Computed values

| Formula | Space group | Case | Theory | Remark | Result | experiment |
|---|---|---|---|---|---|---|
| Au1 Bi1 Na2 | Cmcm, No. 63 | selenium incorporated on the bismuth sublattice, 1/8 substitution | HSE06 | - | theoretical widest gap near the Fermi level 0.548 eV; theoretical gap between filled and empty levels 0.000 eV | - |
| Cd3 Pb1 S3 Se1 | Cm, No. 8 | neutral lead vacancy (next to 2 S and 2 Se), 32-atom supercell | MGGAC | doubtful | theoretical widest gap near the Fermi level 0.923 eV | - |
| Ba1 S3 Te1 | Pnma, No. 62 | strontium incorporated on the barium sublattice, 1/8 substitution | DD-r²SCANH | - | theoretical widest gap near the Fermi level 3.149 eV; theoretical gap between filled and empty levels 3.149 eV | - |
| Cd5 S7 Se1 Zn3 | P3m1, No. 156 | iodine incorporated on the sulfur sublattice (site 5 of 7), 1/21 substitution | r²SCAN | - | theoretical widest gap near the Fermi level 1.230 eV; theoretical gap between filled and empty levels 0.000 eV | - |
| Al3 Ca3 O14 Sb1 Si2 | P321, No. 150 | selenium incorporated on the oxygen sublattice (next to 1 Al and 1 Si), 1/42 substitution | HSE12 | - | theoretical widest gap near the Fermi level 5.014 eV; theoretical gap between filled and empty levels 5.014 eV | - |
| Ce1 P12 Ru4 | Im-3, No. 204 | - | ωB97X | - | theoretical widest gap near the Fermi level 4.536 eV; theoretical gap between filled and empty levels 4.536 eV | band gap 0.08 eV (filled skutterudite, NMR) |
| MgCd4S2Se3 | Cm | - | M06-2X | - | theoretical widest gap near the Fermi level 4.206 eV; theoretical gap between filled and empty levels 4.206 eV | - |
| Al3 In2 N8 Sc3 | R3m, No. 160 | cadmium incorporated on the indium sublattice (site 2 of 2), 25% Cd substitution | HSE06 | doubtful: the moment doesn't fit the electron count, so bands are partly filled on this k-mesh | theoretical widest gap near the Fermi level 0.653 eV; theoretical gap between filled and empty levels 0.000 eV; net spin moment of the cell 0.750 μB; largest spin moment on one atom 0.637 μB | - |
| Ba5 Cr1 N5 | C2/m, No. 12 | arsenic incorporated on the nitrogen sublattice (site 1 of 3), 1/20 substitution | r²SCAN50 | doubtful | theoretical widest gap near the Fermi level 1.966 eV | - |
| Al1 As3 B2 | I-4m2, No. 119 | germanium incorporated on the aluminum sublattice, 1/9 substitution | HSE06 | - | theoretical widest gap near the Fermi level 0.971 eV; theoretical gap between filled and empty levels 0.000 eV | - |
| zinc-blende mercury(II) selenide | F-43m, No. 216 | lead incorporated on the mercury sublattice, 1/16 substitution | HSE06 | - | theoretical widest gap near the Fermi level 0.509 eV; theoretical gap between filled and empty levels 0.509 eV | undoped HgSe (F-43m): band gap 0.0 eV (zero-gap material) |
| MgAg2InF7 weberite | - | mercury incorporated on the indium sublattice, 1/4 substitution | r²SCAN+D3(BJ) | - | theoretical widest gap near the Fermi level 1.740 eV; theoretical gap between filled and empty levels 0.000 eV | - |
| thallous molybdate | C2, No. 5 | calcium incorporated on the thallium sublattice (6-fold site), 1/8 substitution | HSE06 | - | theoretical widest gap near the Fermi level 3.724 eV; theoretical gap between filled and empty levels 0.000 eV | - |
| B1 indium mononitride | - | arsenic incorporated on the indium sublattice, 1/16 substitution | HSE06 | - | theoretical widest gap near the Fermi level 0.293 eV; theoretical gap between filled and empty levels 0.293 eV | undoped InN (P63mc): band gap 0.7 eV (300 K, direct) |
| Hf2 O6 Pb1 Sr1 | Amm2, No. 38 | selenium incorporated on the oxygen sublattice (site 4 of 4), 1/18 substitution | r²SCAN0 | - | theoretical widest gap near the Fermi level 5.053 eV; theoretical gap between filled and empty levels 5.053 eV | - |
| zinc aluminum selenide | I41/amd, No. 141 | gallium incorporated on the aluminum sublattice, 1/8 substitution | HSE06 | - | theoretical widest gap near the Fermi level 1.910 eV; theoretical gap between filled and empty levels 1.910 eV | undoped ZnAl2Se4 (I-4): band gap 3.52 eV (13 K, optical energy gap) |